Calculated properties

crystal, space group, case, lab value, theory, remark, result
ScCdInO4, R3m, -, -, MACE-MPA-0 (machine-learned potential), -, bulk elastic modulus 128 GPa
Ti2MoRu, "Fm-3m, cubic", -, -, vdW-DF-C09, -, lowest optical phonon frequency at Γ (imaginary shown as negative) 188.2 cm⁻¹
MoCoRh5Ga, "Pmmm, orthorhombic", -, -, DFT (LDA), doubtful: it includes the strain energy of another functional's geometry, E_form -0.27 eV per atom
AcCuSeO6, "P312, trigonal", on the lattice of AcCuTeO6, -, DFT-HSE06, doubtful: two programs disagree under PBEsol, total magnetic moment per atom 0.22 μ_B/atom
HfTiAu2, P4mm, -2.25% biaxial strain in the (001) plane, -, DFT-r2SCAN, -, lowest optical phonon frequency at Γ (imaginary shown as negative) 100.2 cm⁻¹
WTiMo2Te8, "Pmm2, orthorhombic", at 0.5 GPa, -, vdW-DF-cx, -, density of electronic states g(E) within roughly 0.4 eV on either side of the Fermi level 0.475 states/eV per atom
ZrSnO4, Cmmm, at 2 GPa, -, rigid-ion Morse (force field), without LO-TO splitting, ω_max(Γ) 908 cm⁻¹
NaCdAsO4, "I-4, tetragonal", on the lattice of NaZnAsO4, -, DFT-HSE06, -, calculated electronic band gap 4.22 eV
PbSnTeSe, "P21/m, monoclinic", -, -, rVV10, -, atomic volume 32.2 Å³/atom
Hf2Ti2BiSb, I4mm, -, -, PET-OMAD-S (machine-learned potential), -, atomic volume 20.2 Å³/atom
FeSi2, P4/mmm, +2% uniaxial strain along [001], unstrained FeSi2 (P4/mmm): volume 12.88 Å³/atom (diffraction), HSEsol, -, atomic volume 12.0 Å³/atom
GaAl4Sb5, "I-4, tetragonal", -, -, DFT-PBEsol, -, C13 39.79 GPa; C33 80.79 GPa; C44 37.46 GPa; Poisson's ratio (Hill) 0.268; empirically estimated Vickers hardness 4.440 GPa; polycrystalline longitudinal sound velocity 4.540 km s⁻¹
WTi3CN, "Amm2, orthorhombic", -, -, DFT-PBEsol, without LO-TO splitting, ω_max(Γ) 757 cm⁻¹
CdHgZn2Te4, "P-42m, tetragonal", -, -, PBEsol+D3(BJ), -, E_form -0.24 eV per atom
AgIn2PS2, I-4m2, -, -, DFT-PBEsol, -, lowest optical phonon frequency at Γ (imaginary shown as negative) 38.61 cm⁻¹
MoN2, "P-6m2, hexagonal", +0.75% biaxial strain in the (0001) plane, -, DFT-PBEsol, -, atomic volume 9.4 Å³/atom